Calculated properties

Ti3MoCN in C2, #5
functional: PET-MAD-S 1.6 (machine-learned potential)
atomic volume: 12.6 A^3/atom

KBiS<sub>2</sub>, (11-20)-oriented slab, thickness t ≈ 10 Å
functional: r2SCAN
electron affinity (EA): 3.01 eV

AgGaBr4 in C2/m, sheet, 2 layers
functional: PBE+D3
electron affinity (EA): 4.76 eV

ordered CdS<sub>0.6</sub>Se<sub>0.4</sub> in R3m
functional: PBE+D3(BJ)
theoretical min. direct gap: 0.765 eV

B<sub>3</sub>Sb<sub>2</sub>As in Imm2, (100) surface, 3.6 Å thin film
functional: PBEsol
E<sub>vac</sub> − E<sub>VBM</sub>: 5.03 eV

Ni2GeSi in P21, (100) surface, 4.7 Å film
functional: r²SCAN+rVV10
E<sub>vac</sub> − E<sub>F</sub>: 4.71 eV

Al<sub>5</sub>P<sub>2</sub>As<sub>2</sub>Sb in Imm2, Sb<sub>i</sub><sup>0</sup> defect, 30-atom host supercell
functional: r2SCAN
maximum atomic displacement in the host lattice: 1.102 Å

TaWMoN<sub>3</sub> in P3m1, C<sub>N</sub> defect (next to 3 Mo and 3 W), 1 out of 12
functional: PBEsol
density of states within about 0.4 eV of the Fermi energy: 0.428 states/eV per atom

MgCdZnTe<sub>3</sub> in P6<sub>3</sub>mc
functional: LDA
effective mass of electrons: 0.09 mₑ

HfTi3Si8 in C222, As substituting for Si (next to 5 Si and 5 Ti), 1 in 24
functional: r2SCAN
a: 4.850 Å
b: 8.639 Å
unit-cell edge length c: 8.345 Å
average distance from the impurity site to the 10 nearest atoms: 2.722 Å
per-atom volume change ΔV/V<sub>0</sub>: 0.460 %

MnCoF<sub>4</sub> in Cmmm, (100) surface, 10.1 Å thin film
functional: r²SCANh
remark: not the ground state
E<sub>vac</sub> − E<sub>VBM</sub>: 5.70 eV

Ta<sub>2</sub>O<sub>5</sub> in Cmmm
functional: MACE-MPA-0 (machine-learned potential)
atomic volume: 14.2 A^3/atom
observed: Ta2O5 (Pmmm): volume = 12.73 Å³/atom (diffraction)

TaMoN2 in P-3m1
functional: PET-OMAD-S (machine-learned potential)
remark: without LO-TO splitting
highest optical phonon frequency at Γ: 554 1/cm

α-Ga<sub>2</sub>O<sub>3</sub> in R-3c, (10-11) surface, 4.2 Å thin film
functional: HSE06@PBE
E<sub>vac</sub> − E<sub>VBM</sub>: 8.44 eV

InAl<sub>2</sub>GaSe<sub>6</sub> in Cm, freestanding sheet, layer count 1
functional: PBE+D3(BJ)
remark: doubtful
E<sub>vac</sub> − E<sub>VBM</sub>: 5.67 eV

BN in P-6m2, freestanding sheet, 4 monolayers
functional: HSE06
remark: doubtful
electron affinity (EA): 1.00 eV
observed: BN (cubic, F-43m): electron affinity = -0.3 eV

Hf<sub>3</sub>Sb<sub>2</sub>S<sub>3</sub> in P-62m, (10-10) surface, 18.7 Å thin film
functional: PBEsol
mean nearest-neighbour (NN) spacing: 2.546 Å
film thickness t from the outermost nuclear positions: 17.26 Å
shortest interatomic contact: 2.283 Å

Zn<sub>2</sub>Cd<sub>2</sub>S<sub>3</sub>Se in Amm2
functional: PBE
atomic volume: 23.8 A^3/atom

NaTlSb<sub>2</sub>Te<sub>4</sub> in P-1, Tl<sub>Te</sub><sup>0</sup> defect (next to 2 Na, 3 Sb and 1 Tl), 32-atom host supercell
functional: HSE06
maximum atom-resolved spin moment: 0.140 μB

ordered GeTe<sub>0.5</sub>S<sub>0.5</sub>, freestanding sheet
functional: LDA
electron affinity (EA): 3.47 eV

Bi<sub>3</sub>SbTe<sub>6</sub> in Cm, freestanding sheet, 2 monolayers
functional: PBE+D4
remark: doubtful
E<sub>vac</sub> − E<sub>VBM</sub>: 5.03 eV

HfWCN in P3m1, F<sub>C</sub> defect, 1 out of 9
functional: PBEsol
remark: doubtful: it includes the strain energy of another functional's geometry
substitution energy E<sub>sub</sub>: -0.60 eV

PtNiSi<sub>2</sub> in Pmn2<sub>1</sub>, (100) surface, 7.0 Å thin film
functional: LDA
remark: doubtful: it includes the strain energy of another functional's geometry
γ<sub>surf</sub>: 2.11 J/m^2

ordered FeSe<sub>0.5</sub>Te<sub>0.5</sub> in P4mm
functional: LDA
density of states within about 0.2 eV of the Fermi energy: 0.811 states/eV per atom
Fermi-surface average of v<sub>F</sub>: 2.676 10⁵ m/s
electron spin polarization in an energy window around E<sub>F</sub>: 17.10 %
maximum atom-resolved spin moment: 2.181 μB

Hf<sub>4</sub>ZrC<sub>4</sub>N in Imm2
functional: PBEsol
density of states within about 0.4 eV of the Fermi energy: 0.155 states/eV per atom
E<sub>mix</sub> (ref. Hf<sub>4</sub>ZrN<sub>5</sub> and Hf<sub>4</sub>ZrC<sub>5</sub>, both Immm): -41.82 meV atom⁻¹

CaCdGeP<sub>2</sub> in P6<sub>3</sub>mc, Sc<sub>Ca</sub> defect, 1 out of 8
functional: PBEsol
a: 3.943 Å
unit-cell edge length c: 16.59 Å
average distance from the impurity site to the 6 nearest atoms: 2.797 Å
per-atom volume change ΔV/V<sub>0</sub>: -1.334 %

Hf<sub>2</sub>SnSiO<sub>8</sub> in I-4m2, Bi<sub>Sn</sub> defect, 1 out of 4
functional: LDA
substitution energy E<sub>sub</sub>: 3.25 eV

Ba<sub>2</sub>ZrSnO<sub>6</sub> in P4/mmm, Ga<sub>Sn</sub> defect, 1 out of 4
functional: vdW-DF-cx
remark: doubtful
total magnetization of the cell: 0.001 μB
maximum atom-resolved spin moment: 0.000 μB

MnP-type PtGe in Pnma
functional: PBE
remark: doubtful: it includes the strain energy of another functional's geometry
formation energy per atom: -0.46 eV atom⁻¹
observed: formation enthalpy = -91 kJ/mol (by direct synthesis calorimetry)

Hf<sub>2</sub>NP in R-3m, (11-20) surface, 3.4 Å thin film
functional: PBE
density of states within about 0.2 eV of the Fermi energy: 0.668 states/eV per atom

Mo<sub>2</sub>SSe<sub>2</sub>Te in P3m1, As<sub>Se</sub> defect (site 1 of 2), 1 out of 8
functional: LDA
remark: doubtful: it includes the strain energy of another functional's geometry
substitution energy E<sub>sub</sub>: 1.33 eV

Sn<sub>2</sub>PbGeSi<sub>4</sub>O<sub>16</sub> in Cm
functional: rSCAN
harmonic average of the effective mass of holes over crystal directions: 1.570 mₑ